Simulation summary

vdW-DF-C09 gives InB7P8 [Imm2] an electronic DOS in a window of about ±0.4 eV centered on the Fermi energy of 0.053 states/eV per atom.
GGA-PBE predicts that RuTa$_{3}$O$_{8}$ (ruthenium tantalum oxide) [Cmmm, #65] has an E$_{form}$ of -2.36 eV/atom.
GFN1-xTB (tight binding) gives willemite-II trisilicon tetranitride (under uniaxial strain of +2.4% in the [001] direction, other dimensions fixed) (remark: doubtful) a hole effective mass m$_{h}$* harmonically averaged over directions of 2.472 m_e.
GGA-PBE gives tantalum monoarsenide (TaAs) [Fm$\bar{3}$m, #225] an atomic volume of 18.3 Å3/atom.
MACE-MPA-0+D3(BJ) (machine-learned potential) predicts that Ga3Al3As5Sb [Cm] (+2% biaxial strain in the (001) plane) has an atomic volume of 24.3 Å3/atom.
GGA-PBE predicts that wurtzite MgTe [P63mc] has an atomic volume of 34.4 Å3/atom. In the lab, it shows a volume of 32.42 Å³/atom (diffraction).
PBEsol+D3 gives ordered CdS$_{0.75}$Te$_{0.25}$ [P3m1, #156] a calculated band-gap energy of 0.00 eV.
PBE+U gives PtV$_{2}$O$_{6}$ (platinum vanadium oxide) [Cmmm, #65] an E$_{form}$ of -1.96 eV/atom.
PBE+D3(BJ) gives SSe$_{3}$WZr [P3m1, #156] (remark: doubtful) an electronic DOS in a window of about ±0.2 eV centered on the Fermi energy of 0.185 states/eV per atom.
PET-OMat-S+D3(BJ) (machine-learned potential) predicts that ordered Ge$_{0.25}$Si$_{0.75}$O$_{2}$ [C2, #5] (ε$_{biax}$ = +2% in the (100) plane, all other strains zero) has a strain energy of 1.611 meV per atom and a ⟨σ$_{∥}$⟩ (tension positive) of 0.898 GPa.
GGA-PBEsol predicts that Cu2PH [P-6m2] (at 6 GPa) has an electronic DOS in a window of about ±0.2 eV centered on the Fermi energy of 0.341 states/eV per atom and an average Fermi velocity of 6.739 10⁵ m/s.
HSE06@PBE predicts that OsSnSe (osmium tin selenide) [Pmn2$_{1}$, #31] has a calculated E$_{g}$ (direct) of 1.474 eV.